Calculated properties

| formula | space group | case | theory | theoretical band gap [eV] | measured |
|---|---|---|---|---|---|
| orthorhombic MoS₄W | Pmma, orthorhombic | 2D sheet, 4 ML | PBE0@PBE | 2.15 | MoS4W (alloy, P63/mmc): band gap 2.2 eV (1 layer, 300 K, scanning tunnelling spectroscopy) |